Calculated properties

## Eu1 Ga3 La2 (P4/mmm)
DFT-PBEsol results
remark: without LO-TO splitting
highest phonon wavenumber at q = 0 (without LO–TO splitting): 126 1/cm

## tetragonal BaWO4, +1.2% shear strain between [110] and [001]
HSE06+BSE results
binding energy E_b of the lowest-energy direct exciton: 2.078 eV
lowest dipole-allowed exciton energy: 4.723 eV
BSE refractive index at 589 nm: 1.915
experiment: unstrained BaWO4 (I41/a): refractive index = 1.84

## Nb1 Ru2 Ti1 (P4/mmm)
DFT-HSE06 results
bulk modulus K: 255 GPa

## NiAs-type BaO (P63/mmc), +2.4% uniaxial strain along [1-100], other dimensions held
PET-OMat-S (machine-learned potential) results
lowest ω_opt(Γ) (< 0 if imaginary): 73.66 1/cm

## Mg2GeO4 (P-3m1), on the lattice of Mg2SiO4
DFT-PBEsol results
lowest ω_opt(Γ) (< 0 if imaginary): 122.6 1/cm
average electronic part of the relative permittivity: 3.193
long-wavelength index of refraction (isotropic average): 1.787
birefringence (n_e − n_o): 0.055
experiment: unstrained Mg2GeO4 (spinel, Fd-3m): refractive index = 1.768 (at 589 nm)

## O9 Sc4 Sr3 (R3)
SOGGA results
remark: doubtful
hole effective mass (harmonic mean over directions): 3.612 m0

## ordered Ge0.5Si0.5O2 (Cmmm)
DFT-r2SCAN results
volumetric mass density: 5.332 g/cm3
mean distance to the closest neighbouring atom: 1.804 angstrom
unit-cell parameter a: 6.047 angstrom
lattice constant b: 6.112 angstrom
length of lattice vector c: 2.776 angstrom
⟨d_NN⟩ (Ge site, 6-fold coordination): 1.876 angstrom

## B1 N1 (P-6m2), -4.5% uniaxial strain along [1-100], other dimensions held
r2SCANh results
calculated band gap: 5.66 eV
experiment: unstrained B1 N1 (P-6m2): optical gap = 6.04 eV (deep-UV cryogenic micro-photoluminescence of the exciton)

## Ir2 Pt1 Zn4 (Cmmm)
SevenNet-l3i5 (machine-learned potential) results
formation energy from the elements: -0.30 eV/atom

## C1 Ti1 W1 (Cm)
DFT-r2SCAN results
volume: 12.5 A^3/atom

## Ge1 O2 (I-4m2)
HISS results
volume: 17.7 A^3/atom
experiment: Ge1 O2 (P42/mnm): volume = 9.26 Å³/atom (diffraction)

## Nb1 Sc2 Zn1 (P4/mmm), -1.2% biaxial strain in the (100) plane
PBEsol+DMFT results
largest long-lived d-shell local moment in the paramagnetic state: 0.152 μ_B
maximum instantaneous local moment of a d shell: 1.800 μ_B
quasiparticle mass enhancement: 1.053

## C2 Mo1 V3 (P-3m1)
OFR2 results
formation energy from the elements: -0.48 eV/atom

## Ba1 Ca1 Cu2 Zn2 (P-3m1)
PET-MAD-S 1.6 (machine-learned potential) results
formation energy from the elements: -0.16 eV/atom

## KTl2TaO4 (Cm)
DFT (LDA) results
calculated band gap: 2.94 eV

## gamma′-Ni3Al, +2% uniaxial strain along [001], other dimensions held
EAM (force field) results
strain energy: 3.487 meV per atom
uniaxial stress (tension positive): 5.118 GPa

## Cu1 Hf1 In1 Pd1 (F-43m), +1.5% biaxial strain in the (110) plane
LDA (VWN) results
calculated band gap: 0.00 eV

## Ge1 Li2 Se3 (Cc)
DFT (LDA) results
volume: 22.4 A^3/atom

## Ba1 Ca1 O6 Sn1 Ti1 (F-43m)
DFT-HSE06 results
formation energy from the elements: -2.70 eV/atom

## Ga3 In1 S2 Se1 Te1 (Cm)
HSE06+D3(BJ) results
effective mass of electrons: 0.19 m0

## ordered ZnS0.75Te0.25 (R3m), -4.5% uniaxial strain along [0001]
vdW-DF3-opt2 results
volume: 21.1 A^3/atom

## Ba2Au (Fm-3m)
DFT-PBEsol results
Debye temperature from elastic constants: 100.4 K

## Cu2 Hf3 (I4/mmm), at 4 GPa
MS-PBEl results
average DOS within approximately ±0.2 eV of the Fermi level: 0.717 states/eV per atom

## Cu2 Se2 Si1 Te1 (Imm2)
DFT-r2SCAN results
remark: without LO-TO splitting
highest phonon wavenumber at q = 0 (without LO–TO splitting): 412 1/cm